DFT results

CdMg2Se6Zn3 (P3m1, No. 156) by PBEsol → volume 24.6 Å³ per atom
Al2LaO6Y (R32, No. 155), +1% axial strain in the [0001] direction by AM05 → calculated smallest direct gap 4.582 eV
HfS2 (P-3m1, No. 164), fixed HfSe2 cell by PBE+D3(BJ) (remark: without LO-TO splitting) → highest zone-center phonon 308 cm⁻¹; vs observed: unstrained HfS2 (1T, P-3m1): highest zone-centre phonon 337.4 cm⁻¹ (single crystal, 300 K, Raman scattering)
LaBiFe2O6 (R3) by PBE (remark: doubtful) → electron effective mass 3.43 electron masses
Te (Pm-3m, No. 221), applied [110]–[001] shear of +4.5% by r²SCAN+D3(BJ) → shear stress 0.191 GPa
NbPt2Y (Amm2, No. 38) by PBEsol → density of states within about 0.2 eV of the Fermi level 0.692 states/eV per atom, mean Fermi velocity 3.076 10⁵ m/s
Pt2Pd2GeSi3 (Pm), +3% uniaxial strain along [001] by LAK → density of states within about 0.4 eV of the Fermi level 0.263 states/eV per atom
CuN2RbTi (P-4m2, No. 115) by MACE-MPA-0 (machine-learned potential) (remark: without LO-TO splitting) → highest zone-center phonon 472 cm⁻¹
MoSe8TaW2 (P-6m2, No. 187) by GFN1-xTB (tight binding) → density of states within about 0.4 eV of the Fermi level 0.278 states/eV per atom
Al4SSe3 (P3m1, No. 156) by PBE+D3(BJ) → elastic constant C13 9.75 GPa, elastic constant C33 35.78 GPa, elastic constant C44 9.02 GPa
stannite-type CuInSe4Zn2 by PBE → lattice constant a 5.797 Å, lattice constant c 11.62 Å, density 5.316 g/cm³, mean distance to the nearest neighbour 2.474 Å
Pb2HgSTe2 (P3m1) by r²SCAN0 → calculated band gap 1.95 eV